DFT results

Cr3Se8Sn2 in C2/m, monoclinic, neutral selenium vacancy defect (next to 2 Cr and 1 Sn), 26-atom cell | MS0 | electronic DOS in a window of about ±0.4 eV centered on the Fermi energy 0.190 states/eV per atom | degree of spin polarisation around EF 3.09 % | M_tot per cell 17.82 μ_B | largest local spin magnetic moment μ_spin 3.216 μ_B
MgTe2Zn in Pmn2_1, orthorhombic | PET-MAD-S 1.6 (machine-learned potential) | bulk modulus B 40 GPa
HfMoO4 in I41/amd, (110) surface, 7.0 Å film | r2SCAN+D3(BJ)-ATM | specific surface energy 1.69 J m-2
AsIn5P2Sb2 in I-4m2, tetragonal, tin atom occupying an indium lattice site (next to 2 P and 2 Sb), 1 in 25 | r²SCAN (remark: doubtful: the k-mesh, or the interpolation on it, may be too coarse) | avg. dopant–NN distance (4 neighbors) 2.719 angstrom
CsAgC2 in P42/mmc | HSE | calculated largest eigenvalue gap in the neighborhood of the Fermi level 3.466 eV | calculated occupied-unoccupied gap 3.466 eV
Pb6S2Se3Te in P-3m1, trigonal | AM05 | calculated largest eigenvalue gap in the neighborhood of the Fermi level 0.414 eV | calculated occupied-unoccupied gap 0.414 eV
CsO2Tl in R-3m, rhombohedral, neutral thallium vacancy defect, 28-atom cell, from the pure elements | PBEsol+D3(BJ) (remark: doubtful: it includes the strain energy of another functional's geometry) | E_f 6.60 eV
Si4TaW in C2/m, monoclinic, bismuth atom occupying a silicon lattice site (next to 5 Si, 4 Ta and 1 W), 1 in 24 | r²SCAN | electronic DOS in a window of about ±0.4 eV centered on the Fermi energy 0.231 states/eV per atom
La5Pd5Zn2 in C2/m | vdW-DF | electronic DOS in a window of about ±0.4 eV centered on the Fermi energy 0.692 states/eV per atom
C3Lu2N6 in R32, rhombohedral | HSE | cell length a 6.282 angstrom | cell length c 14.91 angstrom | density 4.594 g/cm3 | mean distance to the closest neighbouring atom 1.414 angstrom | average nearest-neighbor distance around Lu (CN = 6) 2.320 angstrom; vs measured: a = 6.273, c = 14.681 Å (293 K, diffraction)
TiCr6P4 in P-6m2, As substituting for P (6-fold site), 25% As | r²SCAN (remark: doubtful) | electronic DOS in a window of about ±0.4 eV centered on the Fermi energy 0.621 states/eV per atom | degree of spin polarisation around EF 58.93 % | M_tot per cell 5.89 μ_B | largest local spin magnetic moment μ_spin 3.187 μ_B
CuIn4Pd2 in R-3m, rhombohedral | HSE | electronic DOS in a window of about ±0.2 eV centered on the Fermi energy 0.358 states/eV per atom
Ca3LiO6Sb in R-3c, rhombohedral | HSE | calculated largest eigenvalue gap in the neighborhood of the Fermi level 5.475 eV | calculated occupied-unoccupied gap 5.475 eV
Cu2LaSi2Y(11-20) in P-3m1, trigonal, 6.2 Å film | GGA-PBEsol | calculated E_gap 0.00 eV
Ca2LaO6Ta(010) in C2/m, monoclinic, 5.9 Å film | HSE | calculated E_gap 3.88 eV
Cu3Au-type InPt3 | HISS | electronic DOS in a window of about ±0.2 eV centered on the Fermi energy 0.574 states/eV per atom | ⟨vF⟩ 5.080 10⁵ m/s